DFT results

[SevenNet-0+D3(BJ) (machine-learned potential)] ordered MgMnS₁.₅Se₀.₅ in Cm, No. 8, uniaxial strain ε = +2% along [001]: strain-induced change in total energy = 1.645 meV atom⁻¹, σ (uniaxial, tension positive) = 1.201 GPa
[LAK] PdSBr in C2/m, No. 12: harmonic mean of the directional hole effective masses = 1.716 m0
[PET-OMat-S (machine-learned potential)] MnIr₅ in Cmmm, No. 65: lowest ω_opt(Γ) (< 0 if imaginary) = 105.7 cm^-1
[SevenNet-0 (machine-learned potential)] BaCoZnAl in R3m, No. 160: elastic stiffness constant C44 = 14.58 GPa, Poisson's ratio (Hill) = 0.320, longitudinal sound speed in the polycrystalline material = 3.806 km/s, transverse wave speed c_T in a polycrystalline solid = 1.960 km/s, θ_D from elastic constants = 229.7 K
[DD-r²SCANH] SrNb2O6 in P-31m: calculated smallest direct gap = 6.298 eV [measured: SrNb2O6 (P21/c): band gap 4.18 eV (powder, UV-vis diffuse reflectance absorption edge)]
[PBEsol+DMFT] NbRu4Al3 in P4/mmm: largest long-lived d-shell local moment in the paramagnetic state = 0.060 μB, largest instantaneous d-shell moment m_inst = 1.653 μB, quasiparticle mass renormalisation = 1.141
[HSE06] ScAsS₂ in C2/c, No. 15 (remark: doubtful: it includes the strain energy of another functional's geometry): E_f = -1.06 eV/atom
[HSE06] Ag₂CdSiS₃Te in Cm, No. 8, +2.4% (001) biaxial strain: longest Te–neighbour distance in the first coordination sphere = 2.830 Å, strain along the (001) plane normal = -3.123 %